crystal	symmetry	system	theory	result	observed
X2-Sc<sub>2</sub>SiO<sub>5</sub>	C2/c	-	HSE06 hybrid DFT	calculated bandgap 6.43 eV	-
TlCuZn<sub>12</sub>S<sub>14</sub>	R3	(3-2-18) slab, against: water	r2SCAN meta-GGA	ionization energy (IE) calculated with a semilocal XC functional 5.49 eV; electron affinity E<sub>ea</sub> calculated with a semilocal XC functional 4.56 eV	-
Na<sub>17</sub>CaMg<sub>18</sub>RhBi<sub>17</sub>	Cm	(001) slab	r2SCAN meta-GGA	E<sub>ad</sub> (intact CH<sub>4</sub>, r2SCAN) -0.08 eV	-
LaNiIrAs<sub>2</sub>	P4/nmm	-	r2SCAN meta-GGA	B<sub>0</sub> 145 GPa	-
downeyite (SeO<sub>2</sub>)	-	-	r²SCAN+rVV10	depth of the in-gap state of the self-trapped hole 1.45 eV; stabilisation energy of the self-trapped hole relative to the delocalised hole 0.37 eV	-
Au3TaS4	P-43m	-	r2SCAN meta-GGA	B<sub>0</sub> 37 GPa	-
SrCaSi	P4/nmm	-	the study of doping limits (r²SCAN+rVV10, against HSE06's band edges)	n-type doping limit (E<sub>CBM</sub> − E<sub>F</sub>) -0.71 eV	-
BaZr5P6	P-3m1	(10-12) surface	r2SCAN meta-GGA	work function Φ 3.96 eV	-
InTiS2	R-3m	-	r2SCAN meta-GGA	volume per atom 21.4 Å³ per atom	-
Sn<sub>3</sub>V<sub>4</sub>O<sub>16</sub>	P-1	-	r2SCAN meta-GGA	energy gain on self-trapping of an excess electron 0.45 eV; separation between the self-trapped electron level and the bottom of the conduction band 1.18 eV; V-centered electron polaron level depth 1.18 eV	-
Cs<sub>2</sub>Sb<sub>2</sub>TeS<sub>3</sub>	P-1	point defect Sn<sub>Sb</sub>	r²SCAN+rVV10, against HSE06's band edges	depth of the defect's deepest level from the nearer band edge 0.91 eV; acceptor ionization energy 0.91 eV	-
In5Zr5Nb4N6	P3m1	-	r2SCAN meta-GGA	shear modulus G 87 GPa; Young's modulus of elasticity 222 GPa	-
Gd<sub>3</sub>Bi<sub>5</sub>O<sub>12</sub>	I-43m	-	a learned potential, on slabs that it relaxed and DFT didn't	Wulff-averaged surface energy from slabs optimized by a machine learning interatomic potential without DFT relaxation 0.96 J m-2; fractional contribution of the dominant facet family to the Wulff surface area, using MLFF-relaxed rather than DFT-relaxed slabs 78 %; Wulff shape flatness (MLIP-relaxed slabs, no DFT relaxation) 1; equilibrium morphology elongation (slabs optimised with an ML potential, not with DFT) 1; equilibrium morphology sphericity (slabs optimised by ML potential, not by DFT) 0.98	-
Mo2Ga3	P4/m	-	r2SCAN meta-GGA	shear modulus G 74 GPa; Young's modulus of elasticity 194 GPa	-
T2-MgAl<sub>2</sub>C<sub>2</sub>	-	-	GGA-PBEsol	volume per atom 11.4 Å³ per atom	volume 11.49 Å³/atom (298 K, diffraction)
Bi<sub>3</sub>InS<sub>6</sub>	R3m	-	r²SCAN+rVV10	density 6.16 g/cc; energy relative to competing phases 42 meV atom⁻¹; cohesive energy per atom 3.37 eV/atom	-
Sr<sub>3</sub>SbO	Pm-3m	-	r2SCAN meta-GGA	density 5.01 g/cc; energy relative to competing phases 149 meV atom⁻¹; cohesive energy per atom 3.88 eV/atom; electronic DOS g(E<sub>F</sub>) 0.52 per eV per atom	-
Lu<sub>4</sub>Hf<sub>2</sub>Ta<sub>4</sub>SiC<sub>8</sub>	P2/m	-	r2SCAN meta-GGA	ΔH<sub>f</sub> -0.74 eV/atom	-
Lu<sub>3</sub>NiRh<sub>2</sub>	P4/mmm	(103) slab	RPBE	DFT (RPBE) adsorption energy for O* -1.82 eV; DFT (RPBE) adsorption energy for N* -1.30 eV; difference in energy of adsorption (N minus O) at the GGA-RPBE level 0.53 eV	-
PdTeO4	Cmmm	-	r2SCAN meta-GGA	volume per atom 12.0 Å³ per atom	-
Ge<sub>4</sub>As<sub>2</sub>Te<sub>7</sub>	R3m	-	rev-vdW-DF2	net spin moment 0.00 μ_B/atom	-
alpha-BeO	-	point defect Ne<sub>i</sub>	the study of a defect (r²SCAN, against HSE06's band edges)	defect formation energy E<sub>f</sub> (E<sub>F</sub> at midgap, most favorable chemical potentials) 7.24 eV; formation energy of the interstitial with the Fermi level at midgap, referenced to the pure element 7.24 eV	-
Cu<sub>6</sub>Au<sub>3</sub>Be<sub>2</sub>Zn<sub>4</sub>	C2/m	(13-2) slab	r2SCAN meta-GGA	r²SCAN adsorption energy of CO -0.90 eV	-
rutile SnO<sub>2</sub>	P4<sub>2</sub>/mnm	-	DD-r²SCANH with spin-orbit coupling	calculated bandgap 3.97 eV	band gap 3.6 eV (300 K, optical)